Calculated properties

| compound | space group | case | theory | remark | result | expt. |
|---|---|---|---|---|---|---|
| HgCl2 (mercury chloride) | Pnma | - | optB86b-vdW | - | volume 27.1 Å³/atom | volume 27.37 Å³/atom (diffraction) |
| KYbSiS4 | P21 | - | HSE06+D3 | - | volume 22.8 Å³/atom | volume 24.10 Å³/atom (298 K, diffraction) |
| Nd3Ni13B2 (neodymium nickel boride) | P6/mmm | - | HSE06 | - | energy of formation -0.34 eV/atom | - |
| KSb (potassium antimonide) | P21/c | - | r2SCANh | - | volume 38.4 Å³/atom | volume 37.95 Å³/atom (diffraction) |
| YNiC2 | Amm2 | - | RPBE | - | energy of formation -0.30 eV/atom | - |
| PtCu3 | Pm-3m | - | rev-vdW-DF2 | - | energy of formation -0.14 eV/atom | formation enthalpy -43.2 kJ/mol |
| chalcopyrite CdGeP2 | - | on the r2SCAN structure | HISS | - | calculated least direct gap 2.09 eV | band gap 1.8 eV |
| CuFeS2 (copper iron sulfide) | I-42d | - | LDA | the same as without the splitting, since it is a metal in LDA | highest phonon at Γ with LO-TO splitting 427 cm⁻¹ | - |
| beta-K3AlF6 | - | - | LAK | - | lattice constant a 13.174 Å; lattice constant c 8.524 Å | - |
| CsCl-type LaAg | Pm-3m | - | r2SCAN+rVV10 | - | elastic constant C33 74.0 GPa; elastic constant C44 23.6 GPa; elastic constant C66 23.6 GPa | C44 20.9 GPa (270 K, elastic constant measurement) |
| Ga4SnS7 (gallium tin sulfide) | Pc | - | RPBE | - | volume 26.0 Å³/atom | volume 22.91 Å³/atom (293 K, diffraction) |
| rhombohedral Sb | R-3m | - | LAK | it relaxed far from the starting structure | isotropic shear modulus 9.39 GPa; isotropic Young's modulus 23.8 GPa; isotropic Poisson's ratio 0.268; elastic constant C11 63.7 GPa; elastic constant C12 23.9 GPa; elastic constant C13 14.7 GPa | shear modulus 20.7 GPa (A7), Young's modulus 77.9 GPa (298 K), Poisson's ratio 0.33 (293 K), C11 101.3 GPa (single crystal, 295 K), C12 30.9 GPa (295 K, quoted from Pace et al.), C13 29.2 GPa (single crystal, 295 K) |